Calculated properties

Calculations on AgGaTe2 [I-42d] (start: r²SCAN) with GW (G₀W₀@r2SCAN) yield a computed band gap Eg of 1.4 eV. As measured, it has a band gap of 1.32 eV.